1. alpha-sodium iridate: BLYP enthalpy of formation -1.33 eV/atom
2. CsBiGeS₄ (space group P2₁/c): vdW-DF2 enthalpy of formation -0.72 eV/atom
3. hexagonal Laves phase YOs₂: MACE-MPA-0 (a learned potential that was trained on PBE), at its own relaxed structure and not DFT's enthalpy of formation -0.30 eV/atom [lab value: formation enthalpy = -74.4 kJ/mol (powder, direct synthesis calorimetry at 1473 K)]
4. chalcopyrite copper aluminium ditelluride, on the r2SCAN+rVV10 structure: HSE06 theoretical lowest direct bandgap 2.27 eV [lab value: band gap = 2.06 eV (chalcopyrite, 300 K)]
5. dodecacalcium hepta-aluminate (Ca₁₂Al₁₄O₃₃) (space group I4̄): PBE+D3 highest Γ-point phonon frequency including LO-TO splitting 910 cm^-1
6. BaAg2SnS4 (space group I222): vdW-DF3-opt2 average volume per atom 24.7 A^3/atom [lab value: volume = 24.78 Å³/atom (diffraction)]
7. hcp elemental terbium: BLYP bulk modulus 38 GPa [lab value: bulk modulus = 39.9 GPa (α, hcp, isothermal)]
8. gallium(III) fluoride (GaF₃) (space group R3̄c): PBE0 a 5.081 angstrom, unit-cell edge length c 13.089 angstrom [lab value: a = 5.012, c = 12.99 Å (293 K, diffraction)]
9. α-potassium lutetium double tungstate: LAK enthalpy of formation -2.83 eV/atom
10. dimanganese silicate (Mn₂SiO₄) (space group Pnma): BLYP enthalpy of formation -2.06 eV/atom [lab value: formation enthalpy = -413.5 kcal/mol, or -2.562 eV/atom (tephroite, 298 K)]
11. argyrodite Ag₈GeS₆: PBE0 theoretical energy gap 2.19 eV [lab value: band gap = 1.39 eV (single crystal, photocurrent quantum yield spectra)]
12. kosmochlor (NaCrSi₂O₆): r²SCAN+D4 G_iso 81.1 GPa, isotropic modulus of elasticity E 203 GPa, aggregate Poisson's ratio 0.250, c11 238 GPa, c12 94.9 GPa, c13 61.6 GPa
13. rhombohedral cesium trichlorogermanate (space group R3m): HSE06+D3 enthalpy of formation -1.55 eV/atom
14. wolframite-type manganese(II) molybdate (space group P2/c): HSE06 (remark: of the electrons alone, at long wavelengths) n 2.27, birefringence 0.218 [lab value: MnMoO4 (C2/m): refractive index = 2.11 (mean index, strongly birefringent)]
15. ZrSnS₃ (space group Pnma): B3LYP (remark: it relaxed far from the starting structure; the highest polar mode's) frequency of the q = 0 transverse optical mode 324 cm^-1
16. PrNi₅ (space group P6/mmm): MS2 longitudinal sound speed c_l 5.36 km/s, transverse sound velocity v_t 2.86 km/s, Debye characteristic temperature 397 K [lab value: Debye temperature = 334 K (calorimetric)]
17. Ag2VI3O11 (space group Pbca): revPBE average volume per atom 17.7 A^3/atom
18. perovskite calcium metastannate: PBE enthalpy of formation -2.22 eV/atom
19. Li₂In₂GeS₆ (space group Cc): optB88-vdW average volume per atom 22.9 A^3/atom [lab value: volume = 22.29 Å³/atom (296 K, diffraction)]
20. dilithium tungstate (Li₂WO₄) (space group R3̄): vdW-DF3-opt2 average volume per atom 13.6 A^3/atom [lab value: volume = 13.61 Å³/atom (diffraction)]
21. CdSb-type zinc monoarsenide, on the r2SCAN structure: r²SCAN's gap plus its shift to 300 K, by r²SCAN's harmonic phonons, and in part a learned potential's expansion of a structure that it relaxed and DFT didn't theoretical energy gap 0.51 eV [lab value: band gap = 0.9 eV (diffuse reflectance)]
22. aluminum trihydride (AlH₃) (space group R3̄c): LDA average volume per atom 7.8 A^3/atom [lab value: AlH3 (Pnnm): volume = 9.52 Å³/atom (293 K, diffraction)]
23. mercury(II) telluride (HgTe) (space group F4̄3m): vdW-DF-cx average volume per atom 34.9 A^3/atom [lab value: volume = 33.50 Å³/atom (diffraction)]
24. cubic antiperovskite MgNi₃C: rev-vdW-DF2 average volume per atom 11.0 A^3/atom
25. L12 Mn₃Ir (space group Pm3̄m): rev-vdW-DF2 a 3.655 angstrom [lab value: a = 3.778 Å (L12 ordered cubic)]
26. CsInTe₂ (space group C2/c), on the r2SCAN+rVV10 structure: G0W0 from r²SCAN, plus r²SCAN's shift by spin-orbit coupling theoretical energy gap 2.62 eV [lab value: CsInTe2 (I4/mcm): band gap = 2.16 eV]
27. YCd4O(BO3)3 (space group Cm): PBE+D3 a 7.957 angstrom, b-axis lattice constant 15.804 angstrom, unit-cell edge length c 3.502 angstrom, β 99.96 deg
28. Ce3Pd3Bi4 (space group I-43d): vdW-DF2 enthalpy of formation -0.76 eV/atom
29. TlAgSe₂ (space group P3̄1m), on the r2SCAN+rVV10 structure: mBJ theoretical energy gap 0.00 eV [lab value: TlAgSe2 (phase not stated): band gap = 0.7 eV]
30. HoRh (space group Pm3̄m): vdW-DF3-opt2 enthalpy of formation -0.93 eV/atom [lab value: formation enthalpy = -174 kJ/mol, or -0.904 eV/atom (298 K, high temperature calorimetry)]
31. B1 lead monoselenide: PBE0 average volume per atom 29.3 A^3/atom [lab value: volume = 28.71 Å³/atom (diffraction)]
32. lanthanum copper oxysulfide (LaCuOS) (space group P4/nmm): r²SCAN+D3 a 3.961 angstrom, unit-cell edge length c 8.459 angstrom [lab value: a = 3.996, c = 8.517 Å (powder, X-ray diffraction)]